{"formula": "ClCuLaN", "sg": "R3m, #160", "case": "at 3 GPa", "xc": "PBE+D3", "volume per atom [Å3/atom]": 22.2}
{"formula": "Nb2Pd3S8", "sg": "Pbam, #55", "xc": "PET-OMat-S+D3(BJ) (machine-learned potential)", "volume per atom [Å3/atom]": 19.2}
{"formula": "BGaP2", "sg": "P-4m2, #115", "case": "-2% biaxial strain in the (001) plane", "xc": "PET-MAD-S 1.6 (machine-learned potential)", "volume per atom [Å3/atom]": 15.2}
{"formula": "Sn2Si4C5Ge", "sg": "P3m1", "case": "-1.5% biaxial strain in the (0001) plane", "xc": "PBE", "volume per atom [Å3/atom]": 13.8}
{"formula": "orthorhombic-I HfO2", "sg": "Pbca, #61", "case": "-1.6% biaxial strain in the (001) plane", "xc": "CHGNet 0.3.0 (machine-learned potential)", "volume per atom [Å3/atom]": 11.5, "experiment": "unstrained HfO2 (Pbca): volume 11.04 Å³/atom (diffraction)"}
{"formula": "TaNb2FeC2", "sg": "P63/mmc", "xc": "PBE", "volume per atom [Å3/atom]": 12.9}
{"formula": "Ni2PdPtSi4", "sg": "Pm, #6", "xc": "PET-OMat-S (machine-learned potential)", "volume per atom [Å3/atom]": 13.6}
{"formula": "InGaAl3N5", "sg": "R3m", "case": "-1% biaxial strain in the (0001) plane", "xc": "PBE", "volume per atom [Å3/atom]": 11.7}
{"formula": "PbSe", "sg": "Cmcm, #63", "xc": "rev-vdW-DF2", "volume per atom [Å3/atom]": 28.7, "experiment": "PbSe (Fm-3m): volume 28.67 Å³/atom (298 K, diffraction)"}
{"formula": "Hf2WVO8", "sg": "Cmmm", "case": "-1% biaxial strain in the (100) plane", "xc": "PBEsol", "volume per atom [Å3/atom]": 11.5}
{"formula": "Pb3SeSnTe3", "sg": "P4/mmm, #123", "case": "-1% uniaxial strain along [110]", "xc": "GFN1-xTB (tight binding)", "volume per atom [Å3/atom]": 27.6}
{"formula": "eskolaite (Cr2O3)", "xc": "CHGNet 0.3.0 (machine-learned potential)", "volume per atom [Å3/atom]": 10.3, "experiment": "volume 9.64 Å³/atom (diffraction)"}
{"formula": "ordered Sn0.5Ge0.5", "sg": "P63mc, #186", "xc": "LDA", "volume per atom [Å3/atom]": 27.6}
{"formula": "B2 AlRh", "case": "at 5 GPa", "xc": "PET-MAD-S 1.6 (machine-learned potential)", "volume per atom [Å3/atom]": 12.9}
{"formula": "AsNaPb", "sg": "P4/nmm, #129", "xc": "PBEsol", "volume per atom [Å3/atom]": 29.6}
{"formula": "Au2In6Sn", "sg": "P-3m1", "case": "P-3m1 order with 33% unlike pairs", "xc": "PET-MAD-S 1.6 (machine-learned potential)", "volume per atom [Å3/atom]": 25.7}